Simulation summary

Compound & Space group & Case & Theory & Remark & Result & lab value \\
\hline
BaLaZn2Si2 & P-3m1 & -1% biaxial strain in the (0001) plane & GGA-PBEsol & - & lowest optical phonon frequency at Γ (imaginary shown as negative) 73.30 1/cm & - \\
Ca3LaFe4C4 & I4mm & - & SevenNet-0 (machine-learned potential) & - & cell volume per atom 16.6 Å³ per atom & - \\
SrCd3O4 & Pm-3m, No. 221 & lattice fixed to that of Cd3HgO4 & r²SCAN & - & mean nearest-neighbour distance 2.374 Å; mean distance d_avg of the 6 nearest atoms from the Sr site 2.374 Å & - \\
Ir4NbV3 & I4/mmm, No. 139 & - & SevenNet-0 (machine-learned potential) & without LO-TO splitting & highest Γ-point phonon frequency 180 1/cm & - \\
ordered AlP0.75Sb0.25 & P3m1, No. 156 & - & r²SCAN & - & formation energy from the elements -0.55 eV/atom & - \\
ordered InTe0.5S0.5 & Pmn21, No. 31 & [001] axis strained uniaxially by +1% & r²SCAN & - & cell volume per atom 30.0 Å³ per atom & - \\
Ba3Mg2Cu2As4 & P-3m1, No. 164 & - & r²SCAN & - & calculated energy band gap 0.39 eV & - \\
geikielite (MgTiO3) & R-3 & -3% uniaxial strain along [0001] & rigid-ion Morse (force field) & - & cell volume per atom 10.4 Å³ per atom & unstrained MgTiO3 (R-3): volume 10.25 Å³/atom (diffraction) \\
Cs2Cd2SSe2 & C2/m, No. 12 & - & GW (G0W0@r2SCAN) & - & calculated smallest valence-to-conduction band gap at the same k-point 2.676 eV & - \\
Cd3In2GaP3Se3 & Cm, No. 8 & (010) plane strained biaxially by +0.8% & GGA-PBEsol & - & calculated smallest valence-to-conduction band gap at the same k-point 0.448 eV & - \\
AlGaSe5 & I-4, No. 82 & at 1.5 GPa & DFT-LDA & - & calculated smallest valence-to-conduction band gap at the same k-point 1.679 eV & - \\
TaW5Mo2 & I4/mmm, No. 139 & - & r2SCAN+SOC & - & N(E) within ~0.2 eV of EF 0.406 states/eV per atom & - \\